TlInCd₂F₄Cl₂ (I4mm, no. 107) (at a pressure of 2 GPa) was studied in PET-OMat-S (machine-learned potential), where its average volume per atom equals 21.2 Å^3/atom.
Within r2SCAN, BaCaO₄ (C2/m, no. 12) is found to have a largest normal-mode wavenumber at the simulation cell's Brillouin-zone center of 938.2 cm⁻¹.
Within r2SCAN+rVV10, VCr₃B₂ (Fmm2, no. 42) (+0.8% uniaxial strain parallel to [001]) is found to have a calculated Eg of 0.00 eV.
Rh₄ZnGe₂ (P4/mmm, no. 123) was studied in PBEsol, where its room-temperature resistivity equals 5.1 μΩ-cm.
In the lab, HfO2 (P21/c) shows a volume of 11.53 Å³/atom (diffraction). Within SCAN+rVV10, ferroelectric orthorhombic hafnium(IV) oxide is found to have an average volume per atom of 10.8 Å^3/atom.
Ag₂GaBS₄ (I-4, no. 82) was studied in r2SCAN, where its average volume per atom equals 18.8 Å^3/atom.
Hf₃SnSe₈ (P2, no. 3) was studied in LDA, where its electronic DOS in a window of about ±0.4 eV centered on the Fermi energy equals 0.264 states/eV per atom.
Sn5C3 (R3m) was studied in r2SCAN, where its lowest q = 0 optical phonon frequency ν_opt (minus sign if imaginary) equals 25.69 cm⁻¹.
Within TPSSh, Bi₂ScAlO₆ (R-3, no. 148) is found to have a calculated Eg of 3.47 eV.
Within r2SCAN, Nb₂MnVPt₄ (Cmmm, no. 65) is found to have a mass density of 14.55 g/cc, a nearest-neighbor distance averaged over all atoms of 2.757 angstrom, a unit cell dimension a of 5.536 angstrom, a lattice constant b of 7.994 angstrom, a c of 5.528 angstrom and a ⟨d⟩ from the Nb site to its 12 NNs of 2.786 angstrom.
Within PET-OMAD-S (machine-learned potential), MgHfSb (P4/nmm, no. 129) is found to have a C44 of 28.67 GPa, a Hill-averaged Poisson ratio of 0.298, a polycrystalline P-wave velocity of 3.793 km/s, a shear sound speed (polycrystalline) of 2.034 km/s and an elastic Debye temperature θD of 240.1 K.
YGaO₃ (R32, no. 155) was studied in r2SCAN, where its lowest q = 0 optical phonon frequency ν_opt (minus sign if imaginary) equals 129.6 cm⁻¹, its κl,avg (300 K) equals 3.232 W/(m K), its phonon thermal conductivity κph in the plane normal to c at room temperature equals 3.571 W/(m K), its phonon thermal conductivity along the c-axis at room temperature equals 2.555 W/(m K) and its average κL at room temperature (isotopically pure) equals 3.234 W/(m K).
Within PBEsol, Mg₂Hg₃Zn₃S₈ (P3m1, no. 156) is found to have an average volume per atom of 22.3 Å^3/atom.
Within PBEsol, NaInSiO₄ (I-4, no. 82) is found to have a calculated Eg of 2.81 eV.
Within r2SCAN+rVV10, Rh₄As₄Se₃S (R3, no. 146) (remark: doubtful: it includes the strain energy of another functional's geometry) is found to have an alloy formation enthalpy from the P213 parent compounds RhAsS and RhAsSe of 9.084 meV/atom.
Within r2SCAN, Ti3Mo2Si2C7 (R3m) (-2.25% biaxial strain in the (0001) plane) is found to have an E_strained − E_unstrained of 13.45 meV/atom and an average of the two in-plane principal stresses (tension taken as positive) of -8.293 GPa.
Within PBEsol, BaPdIn (P-6m2) is found to have an average volume per atom of 28.9 Å^3/atom.
La6Al2O (Fm-3m) (+0.75% uniaxial strain along [110]) was studied in PBEsol (remark: without LO-TO splitting), where its highest-frequency Γ mode without LO–TO splitting equals 281 cm⁻¹.
RuPt₅Al₆ (C2/m, no. 12) was studied in r2SCAN (remark: doubtful: the cell and its end members may not have kept one structure), where its alloy formation enthalpy from the Pm-3m parent compounds RuAl and PtAl equals -48.19 meV/atom.
LiIn₃As₂Te₂ (P-4m2, no. 115) was studied in r2SCAN, where its electron effective mass equals 0.08 m₀.
KAlSnO₄ (I-4, no. 82) was studied in PBEsol (remark: doubtful), where its harmonic mean of the directional hole effective masses equals 4.471 m₀.
Within MACE-MPA-0 (machine-learned potential), HfTaNi4Si4 (Cmmm) is found to have a Hill-averaged shear modulus GH of 73.06 GPa, a VRH Young's modulus of 191.7 GPa, a largest normal-mode wavenumber at the simulation cell's Brillouin-zone center of 515.3 cm⁻¹, an alloy formation enthalpy from the I4/mmm parent compounds HfNi₂Si₂ and TaNi₂Si₂ of 2.973 meV/atom, a Hill-averaged Poisson ratio of 0.312 and a polycrystalline P-wave velocity of 5.489 km/s.
RbLaSnBr₆ (P312, no. 149) was studied in r2SCAN, where its formation energy per atom equals -1.85 eV per atom.
V2Ir3Mg (P4/mmm) was studied in PBEsol, where its electronic DOS in a window of about ±0.2 eV centered on the Fermi energy equals 0.930 states/eV per atom, its Hill-averaged shear modulus GH equals 108.7 GPa, its VRH Young's modulus equals 279.4 GPa, its C11 equals 399.5 GPa, its C12 equals 123.3 GPa and its C13 equals 158.6 GPa.
Within PBEsol, BaAl2AuZn (I4mm) is found to have a bulk modulus K of 63 GPa.
Within DSH, BaCu₂SiSe₂Te₂ (C2, no. 5) is found to have a calculated minimum vertical band gap of 2.665 eV.
Within PBEsol, Ga3AlSb2P2 (Cmm2) is found to have a Hill-averaged shear modulus GH of 38.20 GPa, a VRH Young's modulus of 95.93 GPa, a Hill-averaged Poisson ratio of 0.256, an estimated Vickers hardness (empirical correlation) of 5.768 GPa and a polycrystalline P-wave velocity of 5.001 km/s.
K₂Na₂GeO₄ (C2/m, no. 12) was studied in GW (G₀W₀@r2SCAN), where its calculated minimum vertical band gap equals 2.293 eV.
CdY2Ag (Fm-3m) was studied in r2SCAN, where its bulk modulus K equals 67 GPa.
Within LAK, Rb3LuBr6 (R-3) is found to have a calculated minimum vertical band gap of 4.885 eV.
Within PBEsol, NaInZrF6 (P312) (on the lattice of NaInTiF6) (remark: without LO-TO splitting) is found to have a highest-frequency Γ mode without LO–TO splitting of 568 cm⁻¹.
Within PBEsol, Ca₂Rh₃As (R-3m, no. 166) (biaxially strained by -1% in the (0001) plane) is found to have an average volume per atom of 16.9 Å^3/atom.